When tetragonal intermetallic Li4PdAl3 (P-4m2, No. 115) is calculated with DFT-r2SCAN, the atomic volume is 15 Å^3/atom. We ran DFT-r2SCAN on SrY2Te4 (P2/m) and found that its atomic volume is 37 Å^3/atom. When monoclinic CoFe3(PO4)4 (Pm, No. 6) is calculated with r2SCAN+U, the atomic volume is 11 Å^3/atom. When orthorhombic bismuth scandium sulfide (BiSc6S4) (Cmcm, No. 63) is calculated with DFT-r2SCAN, the atomic volume is 20 Å^3/atom. We ran DFT-r2SCAN on monoclinic manganese rhodium arsenide (Mn3RhAs4) (Pm, No. 6) and found that its atomic volume is 16 Å^3/atom. When monoclinic calcium tungsten oxide (CaW3O9) (P21/m, No. 11) is calculated with DFT-r2SCAN, the atomic volume is 13 Å^3/atom. We ran DFT-HSE06 on ErGaO3 (P63cm) and found that its atomic volume is 12 Å^3/atom. We ran DFT-HSE06 on monoclinic Bi6TiO8(PO4)2 (C2, No. 5) and found that its atomic volume is 14 Å^3/atom. When monoclinic CuGaTeS (Cc, No. 9) is calculated with r2SCAN+rVV10, the atomic volume is 22 Å^3/atom. When tetragonal ThOTe (P4/nmm, No. 129) is calculated with DFT-r2SCAN, the atomic volume is 24 Å^3/atom. Experimentally, it has a volume of 21.47 Å³/atom (diffraction). When Sc2O3 (R-3c) is calculated with SCAN, the atomic volume is 12 Å^3/atom. Experiment gives Sc2O3 (Ia-3) a volume of 11.80 Å³/atom (diffraction). When B2 MnNi (Pm-3m) is calculated with DFT-r2SCAN, the atomic volume is 12 Å^3/atom. In the lab, MnNi (Pm-3m) shows a volume of 13.23 Å³/atom (diffraction). We ran DFT-r2SCAN on triclinic InSiS3 (P1, No. 1) and found that its atomic volume is 24 Å^3/atom. When tetragonal Ga2GeSe (I-42d, No. 122) is calculated with DFT-r2SCAN, the atomic volume is 24 Å^3/atom. We ran DFT-r2SCAN on Pd2MnIn (Fm-3m) and found that its atomic volume is 16 Å^3/atom. When monoclinic BaSiO3 (P21/c, No. 14) is calculated with DFT-r2SCAN, the atomic volume is 15 Å^3/atom. When cubic intermetallic Ti2TcFe (Fm-3m, No. 225) is calculated with DFT-r2SCAN, the atomic volume is 14 Å^3/atom. We ran r2SCAN+rVV10 on trigonal Ge3TeSe2 (P3m1, No. 156) and found that its atomic volume is 24 Å^3/atom. When orthorhombic potassium platinum arsenide (K2PtAs2) (Cmcm, No. 63) is calculated with r2SCANh, the atomic volume is 28 Å^3/atom. When α-Fe2O3 (R-3c) is calculated with r2SCAN+U, the atomic volume is 10 Å^3/atom. In experiments on Fe2O3 (R-3c), the volume is 10.09 Å³/atom (diffraction). When stannite CuZn2GaSe4 (I-42m) is calculated with DFT-HSE06, the atomic volume is 23 Å^3/atom. We ran r2SCAN+rVV10 on monoclinic Ag2CdSiTeSe3 (Cm, No. 8) and found that its atomic volume is 27 Å^3/atom. When CaZn(CO3)2 (R-3) is calculated with r2SCAN+rVV10, the atomic volume is 11 Å^3/atom. We ran r2SCAN+rVV10 on rhombohedral potassium lithium yttrium iodide (KLi2YI6) (R3, No. 146) and found that its atomic volume is 37 Å^3/atom. We ran DFT-r2SCAN on triclinic LaNiO2(O2) (P-1, No. 2) and found that its atomic volume is 13 Å^3/atom. We ran DFT-r2SCAN on trigonal yttrium zirconium nitride (Y2ZrN3) (P-3m1, No. 164) and found that its atomic volume is 14 Å^3/atom. When cubic intermetallic Ti6AuIn (Pm-3, No. 200) is calculated with DFT-r2SCAN, the atomic volume is 17 Å^3/atom. When rhombohedral intermetallic La3Rh2 (R-3, No. 148) is calculated with DFT-r2SCAN, the atomic volume is 27 Å^3/atom. When Cu2Mg(PO4)2 (P1) is calculated with r2SCAN+U, the atomic volume is 11 Å^3/atom. We ran DFT-r2SCAN on orthorhombic barium molybdenum nitride (Ba3MoN4) (Pbca, No. 61) and found that its atomic volume is 22 Å^3/atom. When rhombohedral calcium tin fluoride (CaSnF6) (R-3, No. 148) is calculated with r2SCAN+rVV10, the atomic volume is 15 Å^3/atom. When L12 TiZn3 (Pm-3m) is calculated with DFT-r2SCAN, the atomic volume is 15 Å^3/atom. In the lab, it shows a volume of 15.20 Å³/atom (diffraction).